wolframite-type nickel(II) molybdate, [010] axis strained uniaxially by +1.6% by PBEsol+U -> largest atomic spin magnetic moment 1.696 Bohr magnetons; vs expt.: unstrained NiMoO4 (C2/m): ordered moment 1.62 μB (for Ni, 1.5 K, neutron powder diffraction)
Pb2Sn2SeTe3 (Cmmm, #65) by r2SCAN meta-GGA -> ΔEf -0.40 eV per atom
bismuth selenide bromide (P21/m, #11) by r2SCAN+D3(BJ) -> ΔEf -0.72 eV per atom
RbKNaAs (P63mc) by r2SCAN meta-GGA -> ΔEf -0.49 eV per atom
AlAg2 (Cmmm, #65) by LAK -> near-Fermi-level density of states (DOS, window half-width ≈ 0.2 eV) 0.243 states/eV per atom
C2HgN2O2 (Cmce, #64), under an applied pressure of 3 GPa by HSE06+D3 -> calculated direct gap Eg,dir 4.930 eV; vs expt.: C2HgN2O2 (Cmce) at ambient pressure: optical gap 4.4 eV (optical measurement)
CsGeBiI6 (P312, #149) by DFT (PBEsol) -> calculated direct gap Eg,dir 2.423 eV
Ba3ZnP2O (P4/mmm) by DFT (PBEsol) -> calculated energy band gap 0.40 eV
ZrK2F4Br2 (I4/mmm, #139) by r2SCAN meta-GGA -> ΔEf -3.13 eV per atom
hexagonal InGaO3 (P63/mmc), +0.75% shear strain between [1-100] and [0001] by HSE06 hybrid DFT -> calculated energy band gap 3.29 eV; vs expt.: unstrained InGaO3 (β-Ga2O3 type, C2/m): band gap 3.3 eV (approximate)
Au2Ta2C (R-3m, #166) by r2SCAN meta-GGA -> elastic constant C33 314.3 GPa, elastic constant C44 77.47 GPa, Poisson's ratio νH in the Hill approximation 0.355, vL (polycrystal) 4.174 km s⁻¹, S-wave velocity of the polycrystalline material 1.977 km s⁻¹, θD from the mean sound velocity 266.3 K
Ba2YInAg2S2Se4 (C2/m), +0.75% uniaxial strain along [100] by r2SCAN meta-GGA -> direction-averaged hole mass mh (harmonic mean) 0.523 m₀, strain energy 0.256 meV atom⁻¹, longitudinal stress in uniaxial tension (+) or compression (−) 0.420 GPa